EAM (force field) predicts that the Ti-Co-Cu compound TiCo₄Cu in F4̄3m (remark: without LO-TO splitting) has a highest-frequency Γ mode without LO–TO splitting of 439 1/cm.
PBEsol gives HfZr₇C₄As in R3m (remark: without LO-TO splitting) a highest-frequency Γ mode without LO–TO splitting of 609 1/cm.
SevenNet-0 (machine-learned potential) predicts that the Ti-Ru-Al compound Ti₃Ru₅Al₂ in P4/mmm (remark: without LO-TO splitting) has a highest-frequency Γ mode without LO–TO splitting of 335 1/cm.
MACE-MPA-0 (machine-learned potential) predicts that the Sc-Zr-Ti compound Sc₆ZrTi in Pmm2 (remark: without LO-TO splitting) has a highest-frequency Γ mode without LO–TO splitting of 205 1/cm.
MACE-MPA-0 (machine-learned potential) gives the zinc gallium germanide Zn₂GaGe in Pmma (remark: doubtful: it relaxed to a cell whose proportions differ from the given one's by over 8%; without LO-TO splitting) a highest-frequency Γ mode without LO–TO splitting of 153 1/cm.
PBEsol predicts that the cadmium tungsten nitride Cd₃WN₄ in I4̄2m (remark: without LO-TO splitting) has a highest-frequency Γ mode without LO–TO splitting of 870 1/cm.
PET-OMat-S+D3(BJ) (machine-learned potential) gives AgScTeS in I212121 (remark: without LO-TO splitting) a highest-frequency Γ mode without LO–TO splitting of 344 1/cm.
PET-MAD-S 1.6 (machine-learned potential) predicts that HfTiAsB in P6₃mc (remark: without LO-TO splitting) has a highest-frequency Γ mode without LO–TO splitting of 576 1/cm.
rVV10 gives C12H4I4O2S4 in P-1 (remark: without LO-TO splitting) a highest-frequency Γ mode without LO–TO splitting of 3143 1/cm.
PBE0+SOC predicts that Li2SiSO6 in R3 (remark: without LO-TO splitting) has a highest-frequency Γ mode without LO–TO splitting of 925 1/cm.
PET-MAD-S 1.6 (machine-learned potential) gives AgGeSeF in P4/nmm (remark: without LO-TO splitting) a highest-frequency Γ mode without LO–TO splitting of 259 1/cm.
PBEsol predicts that 2H-silicon (remark: without LO-TO splitting) has a highest-frequency Γ mode without LO–TO splitting of 503 1/cm. Experimentally, Si (P63/mmc) has a highest zone-centre phonon of 516 cm⁻¹ (4-layer polytype, powder, Raman at room temperature).
vdW-DF2 predicts that the yttrium scandium tin carbide YSc₂SnC in P4/mmm (remark: without LO-TO splitting) has a highest-frequency Γ mode without LO–TO splitting of 443 1/cm.
MACE-MPA-0 (machine-learned potential) predicts that NbMoSn2S8 in C2/m (remark: without LO-TO splitting) has a highest-frequency Γ mode without LO–TO splitting of 315 1/cm.
vdW-DF2 predicts that the yttrium gold boride YAu₃B₂ in P6/mmm (remark: without LO-TO splitting) has a highest-frequency Γ mode without LO–TO splitting of 310 1/cm.
MACE-MPA-0 (machine-learned potential) predicts that VZn in P4/nmm (remark: without LO-TO splitting) has a highest-frequency Γ mode without LO–TO splitting of 182 1/cm.
rVV10 gives C8H32B6CrO2 in P21/c (at 1.5 GPa) (remark: not the ground state; doubtful: the cells may be in different spin or electronic states, so their differences needn't come from the stated change; without LO-TO splitting) a highest-frequency Γ mode without LO–TO splitting of 3075 1/cm.
rVV10 predicts that C₆H₆N₂OTe₂ in P2₁ (remark: without LO-TO splitting) has a highest-frequency Γ mode without LO–TO splitting of 3285 1/cm.
PET-MAD-S 1.6 (machine-learned potential) predicts that PbSrBiSbO6 in F-43m (remark: without LO-TO splitting) has a highest-frequency Γ mode without LO–TO splitting of 746 1/cm.
MACE-MPA-0 (machine-learned potential) predicts that the Co-Ni compound Co₈Ni in I4/mmm (remark: without LO-TO splitting) has a highest-frequency Γ mode without LO–TO splitting of 233 1/cm.
PBEsol gives the Hf-Cd-Ga compound HfCdGa₂ in P4/mmm (remark: without LO-TO splitting) a highest-frequency Γ mode without LO–TO splitting of 197 1/cm.
LDA gives the Li-Au compound LiAu₂ in Fd3̄m (constrained to the LiPt₂ lattice) (remark: without LO-TO splitting) a highest-frequency Γ mode without LO–TO splitting of 348 1/cm.
PET-OMat-S+D3(BJ) (machine-learned potential) predicts that C₁₂H₁₂O₄ in C2/m (pressurized to 1.5 GPa) (remark: without LO-TO splitting) has a highest-frequency Γ mode without LO–TO splitting of 3145 1/cm.
PBEsol predicts that B₂Al₃As₄Sb in Imm2 (remark: without LO-TO splitting) has a highest-frequency Γ mode without LO–TO splitting of 562 1/cm.